| formula | space group | system | method | remark | result | expt. |
|---|---|---|---|---|---|---|
| Bi2Te3 | R-3m, no. 166 | biaxially strained by +1% in the (0001) plane | PBE+D3(BJ) | - | atomic volume 34 A^3/atom | unstrained Bi2Te3 (R-3m): volume 33.87 Å³/atom (diffraction) |
| IrO2 | P42/mnm | - | DFT-LDA | - | atomic volume 10 A^3/atom | volume 10.68 Å³/atom (diffraction) |
| B3CCr3V | Amm2, no. 38 | biaxially strained by +1.6% in the (001) plane | PW91 | - | computed E_g 0.0 eV | - |
| CdIn4MgSe8 | F-43m, no. 216 | - | DFT (PBE) | - | orientationally averaged effective hole mass (harmonic average) 0.892 m0 | - |
| PdPt2Te3 | Cmc21 | - | DFT (PBE) | - | atomic volume 22 A^3/atom | - |
| Pt3PdSi2 | Amm2 | -2% biaxial strain in the (010) plane | MACE-MPA-0 (machine-learned potential) | - | atomic volume 15 A^3/atom | - |
| La3N3O4Ta2 | I-4m2, no. 119 | -0.75% axial strain in the [110] direction | DFT (PBEsol) | - | atomic volume 14 A^3/atom | - |
| CaO6SrZr2 | P4/mmm, no. 123 | - | SevenNet-l3i5 (machine-learned potential) | without LO-TO splitting | maximum zone-center phonon frequency (no LO-TO splitting) 772 1/cm | - |
| CN3VZr3 | Amm2, no. 38 | - | MACE-MPA-0 (machine-learned potential) | - | lowest Γ-point phonon frequency excluding acoustic modes (imaginary reported as negative) 87.37 1/cm | - |
| Co6TaW | P-6m2, no. 187 | - | PET-OMat-S (machine-learned potential) | - | Hill shear modulus 123.8 GPa; modulus of elasticity (Hill average) 317.6 GPa; C11 423.2 GPa; C12 174.1 GPa; C13 136.3 GPa; C33 447.4 GPa | - |
| InS | - | sheet, -1% biaxial strain in its plane | r2SCAN meta-GGA | - | conduction band minimum below the vacuum level 3.6 eV | - |
| AlInN2 | P-6m2, no. 187 | - | r2SCAN meta-GGA | - | average electron effective mass 0.16 m0 | - |
| Nb6InSn | Pm-3 | - | DFT (PBEsol) | - | atomic volume 18 A^3/atom | - |
| AlCdInO4 | Imma, no. 74 | biaxially strained by +4.5% in the (001) plane | HSE06@PBE | - | computed E_g 2.6 eV | - |
| Co2InSb | P21, no. 4 | - | DFT (PBE) | - | atomic volume 17 A^3/atom | - |
| PbSSeSn | Pmm2, no. 25 | - | DFT (PBE) | - | lowest Γ-point phonon frequency excluding acoustic modes (imaginary reported as negative) 19.61 1/cm | - |
| chalcopyrite AgAlTe2 | - | -1.5% axial strain in the [100] direction | PBE+D3 | - | computed E_g 1.3 eV | unstrained AgAlTe2 (I-42d): band gap 2.35 eV |
| ScGaN2 | P4/mmm | at 6 GPa | DFT (PBEsol) | - | atomic volume 10 A^3/atom | - |
| Cd4MgSe2Te3 | I-4m2, no. 119 | uniaxial ε_[110] = +1.5%, ε_⊥ = 0 | DFT (PBEsol) | - | orientationally averaged effective hole mass (harmonic average) 0.198 m0; strain energy E_s 1.016 meV per atom; longitudinal stress in uniaxial tension (+) or compression (−) 0.862 GPa | - |
| CoCrCuFe | F-43m, no. 216 | - | DFT-LDA | doubtful: the cells may be in different spin or electronic states, so their differences needn't come from the stated change | total magnetic moment per atom 0.8 μ_B/atom | - |
| InO3Sc | P3m1, no. 156 | biaxially strained by -2.4% in the (11-20) plane | r2SCAN meta-GGA | - | atomic volume 12 A^3/atom | - |
| ClKO4 | I41/a, no. 88 | - | DFT (PBEsol) | - | crystallographic density D_x 2.546 g/cm³; mean nearest-neighbor separation 1.693 angstrom; a 5.248 angstrom; unit cell dimension c 13.12 angstrom; mean distance between the chlorine site and the 4 closest atoms 1.462 angstrom | ClKO4 (Pnma): density 2520 kg/m³, or 2.52 g/cm³ (298 K) |
| purple plague (Al2Au) | Fm-3m, no. 225 | - | DFT (PBEsol) | - | density of states within about 0.2 eV of the Fermi energy 0.301 states/eV per atom; average electron speed at the Fermi level 10.96 10⁵ m/s; melting point 1219 K | melting point 1060 °C (CaF2 type) |
| CdHgSe2 | R3m, no. 160 | -3% (0001) biaxial strain, out-of-plane dimension fixed | r2SCAN meta-GGA | - | strain energy E_s 21.26 meV per atom; direction-averaged in-plane stress σ_ip (positive for tension) -3.969 GPa | - |